At the r²SCAN+rVV10 level, monoclinic MgAg$_2$La$_2$Se$_5$ (space group C2/m, #12) shows a calculated direct band gap of 1.56 eV. According to r²SCANh, monoclinic Sb$_2$O$_5$ (space group C2/c, #15) has a calculated direct band gap of 2.34 eV, a mass density of 6.74 g/cm³ and a formation energy with respect to competing phases of -129 meV atom⁻¹. Measurements on it find a density of 6.7 g/cm³. At the HSE06 level, Sr2Bi2O7 (space group Imma) shows a calculated direct band gap of 1.79 eV. According to r²SCAN, triclinic TiGaBa$_3$N$_4$ (space group P$\bar{1}$, #2) has a calculated direct band gap of 1.65 eV. According to HSE06, trigonal PbO$_2$ (space group P$\bar{3}$m1, #164) has a calculated direct band gap of 1.44 eV and a calculated band gap including spin-orbit coupling of 1.36 eV. Experimentally, PbO2 (β, P42/mnm) has an optical gap of 1.7 eV. According to HSE06, hexagonal CrAuS2 (space group #194) has a calculated direct band gap of 2.72 eV and a mass density of 6.69 g/cm³. At the r²SCAN level, monoclinic Zn$_2$SrAsP (space group P2$_1$/c, #14) shows a calculated direct band gap of 1.00 eV. According to r²SCAN+U, In2CrO3 (space group C2/m) has a calculated direct band gap of 0.91 eV. According to vdW-DF-cx, GaSe (space group Pmn21) has a calculated direct band gap of 0.90 eV. In experiments on GaSe (mixed γ-ε), the smallest direct gap is 2.13 eV (single crystal, 1.5 K, at zone centre, mixed γ-ε stacking, exciton series fit). According to HSE06, polar OsLiO$_3$ has a calculated direct band gap of 2.00 eV. According to HSE06, rhombohedral RbBe$_2$BO$_3$F$_2$ (space group R32, #155) has a calculated direct band gap of 7.95 eV. Experiment gives RbBe2BO3F2 (R32) an optical gap of 8.18 eV (UV absorption edge). At the r²SCAN+rVV10 level, tetragonal SnCa$_2$S$_4$ (space group I$\bar{4}$, #82) shows a calculated direct band gap of 2.81 eV. At the HSE06 level, tetragonal NiBi$_2$O$_6$ (space group P4$_2$/mnm, #136) shows a calculated direct band gap of 0.78 eV, a mass density of 8.49 g/cm³ and a formation energy with respect to competing phases of 72 meV atom⁻¹. According to r²SCAN, trigonal Ru$_2$SrO$_6$ (space group P$\bar{3}$1m, #162) has a calculated direct band gap of 1.19 eV. Experimentally, Ru2SrO6 (P-31m) has a band gap of 0.4 eV (single crystal, 10 K, Ru L3 RIXS). At the HSE06 level, rhombohedral Mn$_5$O$_8$ (space group R$\bar{3}$, #148) shows a calculated direct band gap of 2.43 eV and a mass density of 4.88 g/cm³. Experiment gives Mn5O8 (monoclinic, C2/m) a density of 4.85 g/cm³ (293 K). According to HSE06, orthorhombic Al$_2$BeO$_4$ (space group Pnma, #62) has a calculated direct band gap of 8.40 eV. In the lab, Al2BeO4 (Pnma) shows a band gap of 9.0 eV (single crystal, 300 K, estimate from VUV reflection and luminescence excitation spectra).